1. TaRhS4, free-standing 2D crystal: GGA-PBEsol ionization potential 5.8 eV
2. YNiB2C2 (space group I4/mmm, No. 139): GGA-PBE energy of formation -0.1 eV per atom
3. GeSnS2Se2, free-standing 2D crystal: GGA-PBEsol (remark: without LO-TO splitting) top optical phonon 346 cm⁻¹
4. MgNiSc4O8 (space group F-43m, No. 216): PET-OMat-S (machine-learned potential) shear modulus (Hill average) 64.20 GPa, Young's modulus (Hill average) 167.6 GPa, elastic constant C11 201.0 GPa, elastic constant C12 114.3 GPa, elastic constant C44 83.54 GPa, Poisson's ratio (Hill average) 0.305
5. MnFe2Ni9 (space group P-3m1, No. 164), -0.75% biaxial strain in the (0001) plane: r²SCAN net moment 1.3 μB per atom
6. SrCaTi2O6 (space group P4/mmm, No. 123): GGA-PBE volume 12 Å³ per atom
7. Al4Se3S (space group P3m1, No. 156): LDA energy of formation -0.8 eV per atom
8. Zn2GeSnO6 (space group R3, No. 146): GGA-PBEsol energy of formation -1.6 eV per atom
9. Ba2Ni2OS2F2 (space group I4/mmm): RPBE net moment 0.2 μB per atom
10. NbZr2TiSi4 (space group Pm): rVV10 density of states within about 0.2 eV of the Fermi level 0.451 states/eV per atom
11. WMoTe4 (space group P2_1/m, No. 11), +1.6% biaxial strain in the (001) plane, other dimensions held: PBE+D3(BJ) mean distance to the nearest neighbour 2.747 Å, shortest distance from Mo to its first shell of neighbours 2.706 Å, longest distance from Mo to its first shell of neighbours 2.919 Å
12. L21 VNi2Sn: GGA-PBEsol (remark: not the ground state) volume 13 Å³ per atom [measured: volume 13.74 Å³/atom (diffraction)]
13. NiCuAl2 (space group P4/mmm): GGA-PBE lowest optical phonon at the zone centre (negative if imaginary) 144.2 cm⁻¹
14. As4SeS (space group Pc), at 3 GPa: r2SCAN+D3(BJ) density of states within about 0.4 eV of the Fermi level 0.298 states/eV per atom
15. LiCo4PBi2 (space group P4/mmm, No. 123): GGA-PBEsol largest spin moment on one atom 0.094 μB
16. InTe (space group P63/mmc), on the lattice of InSe: HSE computed band gap 0.7 eV [measured: unstrained InTe (tetragonal TlSe-type, I4/mcm): band gap 0.4 eV (77 K, scanning tunnelling spectroscopy)]